Calculated properties

* cubic InCuRb2Cl6 in Fm-3m, No. 225: r²SCAN+rVV10 atomic volume 25.2 Å3/atom
* LaAsS3 in Pna21: DFT (r2SCAN) atomic volume 23.9 Å3/atom
* Ba2AgSb2 in C2/m: r²SCAN+rVV10 atomic volume 34.6 Å3/atom
* tetragonal Ga2ZnAg9 in P4/mmm, No. 123: DFT (r2SCAN) atomic volume 16.8 Å3/atom
* orthorhombic SnCuGdSe3 in Cmcm, No. 63: DFT (r2SCAN) atomic volume 24.2 Å3/atom
* monoclinic CsBC2F8 in P2_1/m, No. 11: DFT (r2SCAN) atomic volume 15.0 Å3/atom; vs observed: volume 15.45 Å³/atom (diffraction)
* orthorhombic BaSr3Cu8B8O24 in P222, No. 16: r²SCAN+U atomic volume 12.6 Å3/atom
* rhombohedral BiSc2Te in R-3m, No. 166: r²SCAN+rVV10 atomic volume 26.0 Å3/atom